When CrB-type PrNi is calculated with r2SCAN+rVV10, the unit-cell parameter a is 3.831 Å, the unit cell dimension b is 10.598 Å and the length of lattice vector c is 4.305 Å. Experimentally, it has a = 3.831, b = 10.543, c = 4.369 Å (diffraction, on the paper's own axes).
When natrotantite (Na2Ta4O11) is calculated with DFT (PBE), the unit-cell parameter a is 6.267 Å and the length of lattice vector c is 36.986 Å. Measurements on it find a = 6.198 Å (natrotantite).
We ran vdW-DF2 on CeNi2Al3 (space group P6/mmm, hexagonal) and found that its unit-cell parameter a is 5.395 Å and its length of lattice vector c is 4.102 Å. In experiments on it, a = 5.28, c = 4.04 Å (CaCu5 type superstructure).
We ran hybrid DFT (HSE06) on manganous iodide (space group P-3m1, trigonal) and found that its unit-cell parameter a is 4.170 Å and its length of lattice vector c is 7.632 Å. In the lab, it shows a = 4.16, c = 6.82 Å (CdI2 type).
When A15 Mo3Ga (space group Pm-3n) is calculated with r2SCAN-L, the unit-cell parameter a is 4.957 Å. In the lab, it shows a = 4.944 Å (A15).
When europium hexaboride (space group Pm-3m, cubic) is calculated with revPBE, the unit-cell parameter a is 4.180 Å. When EuB6 (Pm-3m) is measured, a = 4.186 Å (CaB6 type, 300 K).
When molybdenum(II) iodide (space group Cmce, orthorhombic) is calculated with r2SCAN+rVV10, the unit-cell parameter a is 15.826 Å, the unit cell dimension b is 12.637 Å and the length of lattice vector c is 12.634 Å. As measured, it has a = 15.803, b = 12.562, c = 12.562 Å (diffraction, on the paper's own axes).
We ran vdW-DF2 on vanadium oxymonochloride (space group Pmmn, orthorhombic) and found that its unit-cell parameter a is 3.394 Å, its unit cell dimension b is 3.819 Å and its length of lattice vector c is 8.109 Å. When it is measured, a = 3.77, b = 3.297, c = 7.907 Å (orthorhombic Pmmn, paramagnetic, 150 K, neutron powder diffraction, on the paper's own axes).
When fluorapatite (pentacalcium fluoride triphosphate) is calculated with BLYP, the unit-cell parameter a is 9.616 Å and the length of lattice vector c is 6.932 Å. Experimentally, Ca5(PO4)3F (P63/m) has a = 9.368, c = 6.884 Å (fluorapatite, 298 K, X-ray diffraction).
We ran MS2 on paraelectric antimony sulphoiodide (space group Pnma, orthorhombic) and found that its unit-cell parameter a is 8.696 Å, its unit cell dimension b is 4.072 Å and its length of lattice vector c is 10.634 Å. Experimentally, it has a = 8.49, b = 4.16, c = 10.1 Å (diffraction, on the paper's own axes).
We ran optB88-vdW on Cs3Nb2AsSe11 (space group Cc) and found that its unit-cell parameter a is 15.368 Å, its unit cell dimension b is 13.810 Å, its length of lattice vector c is 10.233 Å and its interaxial angle β is 98.30 °.
We ran rev-vdW-DF2 on YRh2 (space group Fd-3m, cubic) and found that its unit-cell parameter a is 7.496 Å. In experiments on it, a = 7.459 Å (C15 Cu2Mg type).
We ran r2SCAN-L on 2H-zinc monosulfide and found that its unit-cell parameter a is 3.812 Å and its length of lattice vector c is 6.252 Å. As measured, ZnS (P63mc) has a = 3.822, c = 6.259 Å (hexagonal).
When purple tungsten oxide (space group P2/m, monoclinic) is calculated with vdW-DF2, the unit-cell parameter a is 14.357 Å, the unit cell dimension b is 3.863 Å, the length of lattice vector c is 18.120 Å and the interaxial angle β is 110.61 °. Experimentally, it has a = 18.318, b = 3.783, c = 14.028 Å (diffraction structure refinement, on the paper's own axes).
We ran revPBE+D3 on Ba2YInSe5 (space group Cmc21) and found that its unit-cell parameter a is 4.242 Å, its unit cell dimension b is 18.562 Å and its length of lattice vector c is 13.218 Å. Measurements on it find a = 4.252, b = 18.74, c = 13.271 Å (153 K, diffraction, on the paper's own axes).
When dipalladium silicide (space group P-62m, hexagonal) is calculated with B3LYP, the unit-cell parameter a is 6.525 Å and the length of lattice vector c is 3.600 Å. In the lab, it shows a = 6.496, c = 3.433 Å (Fe2P type).
We ran PBE0 on UN (space group Fm-3m) and found that its unit-cell parameter a is 4.930 Å. When UN (Fm-3m) is measured, a = 4.89 Å (rocksalt, 300 K).
When GdRh2 (space group Fd-3m, cubic) is calculated with vdW-DF3-opt2, the unit-cell parameter a is 7.511 Å. In the lab, it shows a = 7.514 Å (C15 Cu2Mg type).
We ran DFT (LDA) on LiGaSe2 (space group Pna21) and found that its unit-cell parameter a is 6.762 Å, its unit cell dimension b is 8.102 Å and its length of lattice vector c is 6.469 Å. When it is measured, a = 6.832, b = 8.237, c = 6.535 Å (diffraction, on the paper's own axes).
We ran OFR2 on ErAu (space group Pm-3m) and found that its unit-cell parameter a is 3.512 Å. Experimentally, it has a = 3.535 Å (diffraction).
We ran rev-vdW-DF2 on rhombohedral SbI3 (space group R-3) and found that its unit-cell parameter a is 7.437 Å and its length of lattice vector c is 20.607 Å. When it is measured, a = 7.48 Å (BiI3 type).
When 1T-nickel ditelluride is calculated with vdW-DF3-opt2, the unit-cell parameter a is 3.864 Å and the length of lattice vector c is 5.225 Å. In experiments on NiTe2 (P-3m1), a = 3.86, c = 5.28 Å (C6).
When chalcopyrite AgInS2 (space group I-42d) is calculated with rev-vdW-DF2, the unit-cell parameter a is 5.892 Å and the length of lattice vector c is 11.370 Å. In the lab, AgInS2 (I-42d) shows a = 5.879, c = 11.203 Å (chalcopyrite).
When Cr5Si3 (space group I4/mcm) is calculated with PBE+D3, the unit-cell parameter a is 8.981 Å and the length of lattice vector c is 4.527 Å. As measured, it has a = 9.17, c = 4.636 Å (tetragonal, X-ray diffraction).
We ran r2SCAN+D4 on CsYZnSe3 (space group Cmcm, orthorhombic) and found that its unit-cell parameter a is 4.139 Å, its unit cell dimension b is 15.928 Å and its length of lattice vector c is 10.936 Å. In experiments on it, a = 4.141, b = 15.815, c = 10.928 Å (153 K, diffraction, on the paper's own axes).
When Ba6SbB3S12 (space group P21/c) is calculated with hybrid DFT (HSE06), the unit-cell parameter a is 13.009 Å, the unit cell dimension b is 21.180 Å, the length of lattice vector c is 8.523 Å and the interaxial angle β is 102.16 °.
We ran r2SCANh on NiWO4 (space group P2/c) and found that its unit-cell parameter a is 4.588 Å, its unit cell dimension b is 5.654 Å, its length of lattice vector c is 4.892 Å and its interaxial angle β is 89.87 °. In experiments on it, a = 4.599, c = 4.907 Å (monoclinic wolframite, diffraction, on the paper's own axes).
When Ba2GdInTe5 (space group Cmc21) is calculated with r2SCAN+rVV10, the unit-cell parameter a is 4.560 Å, the unit cell dimension b is 20.265 Å and the length of lattice vector c is 14.185 Å. As measured, it has a = 4.501 Å (153 K, X-ray diffraction, on the paper's own axes).
We ran DFT (r2SCAN) on α-yttrium trialuminide and found that its unit-cell parameter a is 6.311 Å and its length of lattice vector c is 4.541 Å. Measurements on YAl3 (P63/mmc) find a = 6.299, c = 4.584 Å (hexagonal, low-temperature).
When Cs2MgGe3Se8 (space group P2_12_12_1, orthorhombic) is calculated with DFT (PBE), the unit-cell parameter a is 7.824 Å, the unit cell dimension b is 13.874 Å and the length of lattice vector c is 18.041 Å. Experimentally, it has a = 7.663, b = 12.724, c = 17.772 Å (293 K, diffraction, on the paper's own axes).
When cubic barium zirconium oxide is calculated with DFT (r2SCAN), the unit-cell parameter a is 4.206 Å. Experimentally, it has a = 4.17 Å (perovskite).
When wurtz-kesterite Li2ZnSnSe4 is calculated with revPBE+D3, the unit-cell parameter a is 6.635 Å, the unit cell dimension b is 6.961 Å, the length of lattice vector c is 10.509 Å and the interaxial angle β is 129.04 °. In experiments on it, a = 6.685, b = 7.03 Å (single crystal, 296 K, single-crystal X-ray diffraction, on the paper's own axes).